First-principles data

Crystal & Space group & Case & Method & Remark & Result & experiment \\
\hline
Y$_{2}$ZrSe$_{5}$ & Pnma & interstitial H & the study of a defect (r²SCAN, against HSE06's band edges) & - & defect formation energy for a midgap Fermi level, minimized over the allowed atomic chemical potentials 1.62 eV; H⁺ interstitial formation energy at the valence band edge 0.81 eV & - \\
CsPtSb & P6$_{3}$/mmc & (10$\bar{1}$2) slab & DFT-PBE & - & surface formation energy 0.3 J m⁻² & - \\
Li$_{3}$Pd$_{8}$Pb$_{5}$ & Pm$\bar{3}$m & - & r²SCAN+rVV10 & - & enthalpy of formation -0.3 eV atom⁻¹ & - \\
Nb$_{4}$Ni$_{7}$Al$_{4}$ & P$\bar{4}$3m & - & DFT-r2SCAN & - & theoretical band gap E$_{g}$ 0.0 eV & - \\
GaN–AlN alloy (12% AlN) doped with Mg to 10^16.5 cm⁻³, grown at 1000 °C, anion share 1 and a hydrogen partial pressure of 10^0 bar, with a post-growth anneal at 1000 °C & - & - & HSE (33% exact exchange) & hydrogen from H2 or its compound with the anion, whichever gives it the lower chemical potential & acceptor energy level 0.515 eV & - \\
Cs$_{2}$B$_{9}$C$_{2}$N$_{7}$ & Amm2 & - & DFT-r2SCAN & - & cell volume per atom 15 A^3/atom & - \\
Li$_{2}$ZrF$_{6}$ (lithium hexafluorozirconate) & P$\bar{3}$1m & - & r²SCAN+rVV10 & - & volumetric mass density 3.75 g/cm³; E$_{compound}$ − E$_{competing}$ phases 6 meV per atom; cohesive energy E$_{c}$ 5.32 eV atom⁻¹ & - \\
AcGaGe & I41md & - & DFT-r2SCAN & - & theoretical band gap E$_{g}$ 0.0 eV & - \\
Li6SnGe2O9 & C2/m & - & DFT-r2SCAN & - & magnetization M 0.0 Bohr magnetons per atom & - \\
HfV2Ru5Ge2 & R-3m & (0001) surface & RPBE & on the Hf side of (0001), nearest to Hf & final-state energy E$_{FS}$ for N$_{2}$ dissociation (adjacent fragments, RPBE) -2.01 eV & - \\
CsCu3Au6 & P-31m & (0001) surface & DFT-PBE & - & surface formation energy 0.2 J m⁻² & - \\
GaSbO$_{4}$ (gallium antimonate) & P$\bar{4}$2$_{1}$m & - & DD-r²SCANH with spin-orbit coupling & - & theoretical band gap E$_{g}$ 3.7 eV & - \\
anti-CdCl2-type cesium oxide & - & - & an optimally tuned hybrid with spin-orbit coupling & - & theoretical band gap E$_{g}$ 2.6 eV & band gap 1.65 eV (powder, 4.2 K, optical absorption) \\
Td-tungsten ditelluride & - & - & r²SCAN+rVV10 & - & theoretical band gap E$_{g}$ 0.0 eV & WTe2 (6-layer polytype, Pmn21): band gap 0.03 eV (film, doped, 2 layers, 10 K, ARPES) \\
Sc$_{5}$Si$_{6}$ & Cmmm & - & DFT-r2SCAN & - & cell volume per atom 18 A^3/atom & - \\
LaIr$_{2}$As$_{2}$ & P4/nmm & - & DFT-r2SCAN & - & volumetric mass density 11.97 g/cm³; E$_{compound}$ − E$_{competing}$ phases 9 meV per atom; cohesive energy E$_{c}$ 5.68 eV atom⁻¹; electronic DOS g(E$_{F}$) 0.46 per eV per atom & - \\